BiCu2O4 (C2/c) by r2SCAN+U -> volume per atom 11.6 A^3/atom
monoclinic Nb<sub>2</sub>Mo<sub>3</sub>O<sub>14</sub> (P2<sub>1</sub>/m, no. 11) by r2SCAN+U -> volume per atom 14.0 A^3/atom
aragonite-type lanthanum orthoborate by r²SCAN -> volume per atom 12.4 A^3/atom; vs measured: volume 12.52 Å³/atom (diffraction)
rhombohedral InTaF<sub>6</sub> (R-3, no. 148) by r2SCAN+rVV10 -> volume per atom 15.5 A^3/atom
LuCuZn2Te4 (R3m, no. 160) by r2SCAN+rVV10 -> volume per atom 28.1 A^3/atom
triclinic Na<sub>5</sub>Mn<sub>2</sub>GaF<sub>12</sub> (P-1, no. 2) by r2SCAN+U -> volume per atom 12.4 A^3/atom
MoBO3 (P63/m, no. 176) by HSE -> volume per atom 11.6 A^3/atom
monoclinic SbOSe (C2/m, no. 12) by r2SCAN+rVV10 -> volume per atom 22.7 A^3/atom
monoclinic BiTiF<sub>7</sub> (P2<sub>1</sub>, no. 4) by r²SCAN -> volume per atom 14.9 A^3/atom
monoclinic La<sub>2</sub>MnHfO<sub>6</sub> (P2<sub>1</sub>/c, no. 14) by r2SCAN+U -> volume per atom 13.7 A^3/atom
orthorhombic dicalcium stannide by r²SCAN -> volume per atom 31.9 A^3/atom
orthorhombic Ca<sub>5</sub>Ga<sub>6</sub>O<sub>14</sub> (Cmc2<sub>1</sub>, no. 36) by r²SCAN -> volume per atom 13.6 A^3/atom